DFT results

VSnSe4 in P2/m, freestanding sheet, 1 layer by PBE+D3(BJ) => mean nearest-neighbor separation 2.546 Å, thickness t measured between outermost atomic centres 3.164 Å, cell length a 3.498 Å, cell length b 6.593 Å
Bi3SbS3Te3, neutral S vacancy (next to 4 Bi and 2 Sb) in a sheet, 20-atom cell by HSE06@PBE => calculated largest energy gap near the Fermi level 0.882 eV, calculated occupied-unoccupied gap 0.882 eV
(1 1 0)-oriented Li2AgAl surface in F-43m, 11.0 Å film by rSCAN => WF 3.93 eV
ZrGe in Pnma, (100) surface, 3.5 Å film by DFT-PBEsol => surface energy γ 2.21 J/m2
FeB-type TiSi in Pnma, (100) surface, 9.7 Å film by DFT-PBEsol => WF 3.01 eV
ordered Na0.5K0.5H in P4/mmm by DFT-PBEsol => Voigt–Reuss–Hill shear modulus 14.17 GPa, E_VRH 33.92 GPa, C11 36.35 GPa, C12 10.58 GPa, C13 8.69 GPa, C33 39.39 GPa
LiH2OBr in Cmcm by DFT-PBEsol => volume 12.2 Å³/atom [experiment: volume = 12.80 Å³/atom (diffraction)]
Rh3AgCu4 in P3m1 by DFT (LDA) (remark: doubtful) => largest atomic spin magnetic moment 0.000 Bohr magnetons
InAlGa2Sb4 in Pmm2 by hybrid DFT (HSE06) (remark: doubtful: it includes the strain energy of another functional's geometry) => formation energy referenced to the Pmm2 phases of InGa3Sb4 and InAl3Sb4 3.016 meV atom⁻¹
Cu in Fm-3m, (110) surface, 3.8 Å film by revPBE => WF 3.93 eV [experiment: work function = 4.7 eV (fcc, (110) face)]
YNbN2S in P-6m2, (11-20) surface, 3.6 Å film by DFT-PBE => E_vac − E_CBM 4.77 eV
MoSeTe in P-6m2, neutral Mo vacancy (next to 6 Te), 24-atom cell, from the pure elements by DFT (LDA) => E_f 2.72 eV
RuPdSi4 in R-3m, neutral Pd interstitial, 24-atom cell by DFT (LDA) => mean density of states in a window of roughly ±0.4 eV centred on E_F 0.302 states/eV per atom
TiSSe in P3m1, freestanding sheet, 5 layers by r2SCAN+D3(BJ) => mean density of states in a window of roughly ±0.2 eV centred on E_F 0.137 states/eV per atom
Ti2FeCo in P4/mmm by DFT (r2SCAN) (remark: doubtful) => magnetic moment 0.25 μB per atom
(11-20)-oriented Ga5PAs2Sb2 surface in R3m, 4.1 Å film by DFT (r2SCAN) => surface energy γ 0.47 J/m2
(1 0 0)-oriented Ta2Se surface in P4/nmm, 8.4 Å film by DFT-PBEsol => mean nearest-neighbor separation 2.651 Å, separation of the film's two opposite outermost atomic planes 7.067 Å, separation of the closest pair of atoms 2.587 Å
CuSnO2 in P4mm, sheet, 3 layers by PBE+D3(BJ) => mean nearest-neighbor separation 2.026 Å, thickness t measured between outermost atomic centres 10.19 Å
(1 0 1)-oriented vanadium diantimonide surface in I4/mcm, 4.2 Å film by DFT (LDA) => mean density of states in a window of roughly ±0.2 eV centred on E_F 0.908 states/eV per atom
Ga5Sb2P2As in Pm by DFT-PBEsol => formation energy referenced to the R3m phases of Ga5P4As and Ga5Sb4As 44.63 meV atom⁻¹
CrSBr in Pmmn by rev-vdW-DF2 => volume 22.0 Å³/atom
AlIn3NSb3 in R3m, C substitutional on N, under +1.2% of biaxial strain in the (0001) plane (on the ordered crystal's own axes), 1 in 4 by DFT-PBEsol => cell length a 8.587 Å, unit-cell edge length c 10.32 Å, average distance from the impurity site to its closest neighbour 1.995 Å, relative change in mean atomic volume 0.106 %
arsenic triselenide, freestanding sheet by DFT-PBE => E_f -0.11 eV/atom
Al3P2As in P3m1 by DFT-PBEsol => E_f -0.52 eV/atom